spinel Mg<sub>2</sub>VO<sub>4</sub> by OFR2 => density of states N(E) averaged over approximately E<sub>F</sub> ± 0.4 eV 0.366 states/eV per atom, spin polarization around the Fermi energy 100 %, largest single-site spin moment (m<sub>max</sub>) 0.979 μ_B
MgV<sub>2</sub>O<sub>4</sub> (No. 141) by BEEF-vdW (remark: not the ground state) => density of states N(E) averaged over approximately E<sub>F</sub> ± 0.4 eV 0.591 states/eV per atom, spin polarization around the Fermi energy 90.41 %, largest single-site spin moment (m<sub>max</sub>) 1.826 μ_B; vs lab value: ordered moment = 0.7 μB (for V, neutron diffraction)
Pt<sub>3</sub>Al (No. 127), Ru<sub>Al</sub>, substituted fraction x = 1/8 by DFT-r2SCAN => density of states N(E) averaged over approximately E<sub>F</sub> ± 0.4 eV 0.611 states/eV per atom, spin polarization around the Fermi energy 8.22 %, net spin magnetization integrated over the cell 4.359 μ_B, largest single-site spin moment (m<sub>max</sub>) 2.247 μ_B
hexagonal Ti<sub>5</sub>Si<sub>3</sub> by WC => density of states N(E) averaged over approximately E<sub>F</sub> ± 0.4 eV 0.714 states/eV per atom
Ni3AgCoCuSn2 (Pm) by DFT-PBEsol => density of states N(E) averaged over approximately E<sub>F</sub> ± 0.4 eV 0.837 states/eV per atom, spin polarization around the Fermi energy -21.40 %, largest single-site spin moment (m<sub>max</sub>) 0.673 μ_B, excess enthalpy over a mechanical mixture of Pm Ni<sub>3</sub>AgCu<sub>2</sub>Sn<sub>2</sub> and Pm Ni<sub>3</sub>AgCo<sub>2</sub>Sn<sub>2</sub> 17.46 meV/atom
Y2IrPd3Ga4 (P-4m2), Si substituting for Ga (site 2 of 3), 1 in 12 by DFT-HSE06 => density of states N(E) averaged over approximately E<sub>F</sub> ± 0.4 eV 0.428 states/eV per atom
TaSn<sub>4</sub>Se<sub>10</sub> (No. 164), Bi<sub>Sn</sub> (site 2 of 2), substituted fraction x = 1/12 by r²SCAN+D3(BJ) => density of states N(E) averaged over approximately E<sub>F</sub> ± 0.4 eV 0.217 states/eV per atom
ZrGaSe (P4/nmm) by DFT (LDA) => density of states N(E) averaged over approximately E<sub>F</sub> ± 0.4 eV 0.512 states/eV per atom
Ti2NbSn (P4/mmm) by optB88-vdW => density of states N(E) averaged over approximately E<sub>F</sub> ± 0.4 eV 0.904 states/eV per atom
TaNb<sub>4</sub>VN<sub>6</sub> (No. 146), Ti<sub>V</sub>, substituted fraction x = 1/4 by DFT-HSE06 => density of states N(E) averaged over approximately E<sub>F</sub> ± 0.4 eV 0.181 states/eV per atom
Hf4Zr3C2N5 (P1), neutral Hf-on-Zr antisite (site 2 of 3), 42-atom cell by HSEsol => density of states N(E) averaged over approximately E<sub>F</sub> ± 0.4 eV 0.232 states/eV per atom
chi-WCo<sub>3</sub>, Zn<sub>W</sub>, 16.7% Zn substitution by optB86b-vdW => density of states N(E) averaged over approximately E<sub>F</sub> ± 0.4 eV 1.082 states/eV per atom, net spin magnetization integrated over the cell 0.025 μ_B, largest single-site spin moment (m<sub>max</sub>) 0.004 μ_B
Hf<sub>2</sub>NbAl (No. 63), H<sub>i</sub><sup>×</sup>, 32-atom host supercell by DFT-r2SCAN => density of states N(E) averaged over approximately E<sub>F</sub> ± 0.4 eV 0.848 states/eV per atom
Co<sub>6</sub>AgCu<sub>7</sub> (No. 38), Pt<sub>Co</sub> (site 3 of 6), 16.7% Pt substitution by DFT-r2SCAN => density of states N(E) averaged over approximately E<sub>F</sub> ± 0.4 eV 0.611 states/eV per atom, spin polarization around the Fermi energy -50.31 %, net spin magnetization integrated over the cell 9.659 μ_B, largest single-site spin moment (m<sub>max</sub>) 2.032 μ_B
Sc3Co2Ga (P4/mmm), Mn substituting for Co, 1 in 8 by DFT-PBEsol => density of states N(E) averaged over approximately E<sub>F</sub> ± 0.4 eV 0.653 states/eV per atom, spin polarization around the Fermi energy 4.35 %, largest single-site spin moment (m<sub>max</sub>) 0.509 μ_B
ZrTa2SiC4 (P3m1) by r²SCAN+SOC => density of states N(E) averaged over approximately E<sub>F</sub> ± 0.4 eV 0.429 states/eV per atom
Au<sub>6</sub>Ag<sub>15</sub>Zn<sub>10</sub>Ni<sub>2</sub> (No. 12), intermediate defect pair by r²SCAN+rVV10 => density of states N(E) averaged over approximately E<sub>F</sub> ± 0.4 eV 0.329 states/eV per atom
ScIr2Ga4 (R-3m), Sn substituting for Ga (10-fold site), 1 in 16 by DFT-HSE06 => density of states N(E) averaged over approximately E<sub>F</sub> ± 0.4 eV 0.345 states/eV per atom
Ta<sub>5</sub>MoIr<sub>6</sub> (No. 38), dopants on mutually distant sites by DFT-HSE06 => density of states N(E) averaged over approximately E<sub>F</sub> ± 0.4 eV 0.571 states/eV per atom
W<sub>3</sub>GeSi<sub>5</sub> (No. 42), Nb<sub>W</sub> (next to 3 Ge and 7 Si), 16.7% Nb substitution by r²SCAN+rVV10 => density of states N(E) averaged over approximately E<sub>F</sub> ± 0.4 eV 0.204 states/eV per atom
V<sub>2</sub>Co<sub>3</sub>NiSi<sub>6</sub> (No. 160) by HISS => density of states N(E) averaged over approximately E<sub>F</sub> ± 0.4 eV 0.235 states/eV per atom
ordered W<sub>0.5</sub>Mo<sub>0.5</sub>Rh (No. 139) by DFT-r2SCAN => density of states N(E) averaged over approximately E<sub>F</sub> ± 0.4 eV 0.556 states/eV per atom
Y<sub>6</sub>In<sub>2</sub>CO (No. 225), B<sub>O</sub>, substituted fraction x = 1/4 by DFT-r2SCAN => density of states N(E) averaged over approximately E<sub>F</sub> ± 0.4 eV 0.356 states/eV per atom
Y<sub>2</sub>CoAg (No. 123) by DFT-r2SCAN => density of states N(E) averaged over approximately E<sub>F</sub> ± 0.4 eV 0.586 states/eV per atom, spin polarization around the Fermi energy 12.11 %, largest single-site spin moment (m<sub>max</sub>) 1.381 μ_B